Calculations on CsRbH4N2 [Pm] (+3% biaxial strain in the (001) plane) with PBEsol (remark: without LO-TO splitting) yield a highest zone-center phonon of 3360 cm-1. Calculations on Ru₃CoY₂P₄ [C222] ((001) plane strained biaxially by +2%) with HSE06 (remark: without LO-TO splitting) yield a highest zone-center phonon of 423 cm-1. With PBEsol, we obtain for GaPt₃Ba₂ [Pmm2] (remark: without LO-TO splitting) a highest zone-center phonon of 218 cm-1. Calculations on K2YO6Cl [Fm-3m] with r²SCAN (remark: doubtful: two programs disagree under PBEsol; without LO-TO splitting) yield a highest zone-center phonon of 727 cm-1. Calculations on HfAuAl [F-43m] with LDA (remark: without LO-TO splitting) yield a highest zone-center phonon of 265 cm-1. Calculations on Pt2SeS [Fmmm] with HSE06 (remark: without LO-TO splitting) yield a highest zone-center phonon of 408 cm-1. Calculations on Al₂AgO₃Br [Cm] with r²SCAN (remark: without LO-TO splitting) yield a highest zone-center phonon of 887 cm-1. Calculations on NiRhZn₄ [I4/mmm] with PBEsol (remark: without LO-TO splitting) yield a highest zone-center phonon of 308 cm-1. Calculations on MoBiN₃ [Pmc2₁] (in the unit cell of YMoN₃) with r²SCAN (remark: without LO-TO splitting) yield a highest zone-center phonon of 943 cm-1. With PBEsol, we obtain for MgCaPt2Al2 [P-3m1] (remark: without LO-TO splitting) a highest zone-center phonon of 347 cm-1. Calculations on Pd₃V [Pm3̄m] (+0.75% [111] uniaxial strain) with MEAM (force field) (remark: not the ground state; without LO-TO splitting) yield a highest zone-center phonon of 257 cm-1. With HSE06, we obtain for GaNiRhSc [F4̄3m] (remark: without LO-TO splitting) a highest zone-center phonon of 266 cm-1. With PBEsol, we obtain for Ti3IrCo2 [P4/mmm] (remark: without LO-TO splitting) a highest zone-center phonon of 294 cm-1. Calculations on InLaSe₂ [P2₁] with PET-MAD-S 1.6 (machine-learned potential) (remark: without LO-TO splitting) yield a highest zone-center phonon of 195 cm-1. With GFN1-xTB (tight binding), we obtain for ordered Ge₀.₅Si₀.₅C [P6̄m2] (-1% [112̄0] uniaxial strain) (remark: without LO-TO splitting) a highest zone-center phonon of 897 cm-1. Calculations on OsY [P6₃/mmc] with PBEsol (remark: without LO-TO splitting) yield a highest zone-center phonon of 267 cm-1. Calculations on MoZrSe₃Te [P3m1] (under 2 GPa pressure) with rVV10 (remark: without LO-TO splitting) yield a highest zone-center phonon of 312 cm-1. Calculations on CGeSi₄ [P3m1] with PET-OMAD-S (machine-learned potential) (remark: without LO-TO splitting) yield a highest zone-center phonon of 734 cm-1. With HSEsol, we obtain for AlCu₂Ba [R3̄m] (+2.25% [0001] uniaxial strain) (remark: without LO-TO splitting) a highest zone-center phonon of 311 cm-1. Calculations on Co₄NiNb [F4̄3m] with PET-OMat-S (machine-learned potential) (remark: without LO-TO splitting) yield a highest zone-center phonon of 378 cm-1. With PBEsol, we obtain for ZnNa₂SiS₂Se₂ [Fmm2] (+2.4% (010) biaxial strain, out-of-plane dimension fixed) (remark: without LO-TO splitting) a highest zone-center phonon of 466 cm-1. With PBEsol, we obtain for ordered Si₀.₃Ge₀.₇ [R3m] (+2% (0001) biaxial strain, out-of-plane dimension fixed) (remark: without LO-TO splitting) a highest zone-center phonon of 439 cm-1. With HSE06, we obtain for Mo₂SrSi₂C [P4/mmm] (remark: without LO-TO splitting) a highest zone-center phonon of 546 cm-1. With PET-OMAD-S (machine-learned potential), we obtain for Ge3C [P3m1] (remark: without LO-TO splitting) a highest zone-center phonon of 725 cm-1. Calculations on Ag₃RuSc₄ [P4/mmm] with HSE06 (remark: without LO-TO splitting) yield a highest zone-center phonon of 309 cm-1. With HSE06, we obtain for Al₂VZr [I4/mmm] (in the unit cell of TiVAl₂) (remark: without LO-TO splitting) a highest zone-center phonon of 370 cm-1. With PBEsol, we obtain for zirconium orthogermanate (ZrGeO₄) [I4₁/a] ((001) plane strained biaxially by +0.75%) (remark: without LO-TO splitting) a highest zone-center phonon of 754 cm-1. Experimentally, unstrained ZrGeO4 (I41/a) has a highest zone-centre phonon of 802 cm⁻¹ (powder, Raman spectroscopy). With r²SCAN, we obtain for ScPt2Al3 [P6/mmm] (on the lattice of YPt2Al3) (remark: without LO-TO splitting) a highest zone-center phonon of 472 cm-1. Calculations on Co₄Fe₃Ge [P4/mmm] with r²SCAN (remark: without LO-TO splitting) yield a highest zone-center phonon of 303 cm-1. Calculations on Zn₃CdSe₂Te₂ [Pm] ((010) plane strained biaxially by -2.4%) with Stillinger-Weber (force field) (remark: without LO-TO splitting) yield a highest zone-center phonon of 312 cm-1. Calculations on CaMgAu2 [P4/mmm] (+1.2% shear strain between [100] and [001]) with HISS (remark: without LO-TO splitting) yield a highest zone-center phonon of 232 cm-1. Calculations on Al₂In₂NAs₃ [P3m1] with r²SCAN (remark: without LO-TO splitting) yield a highest zone-center phonon of 514 cm-1.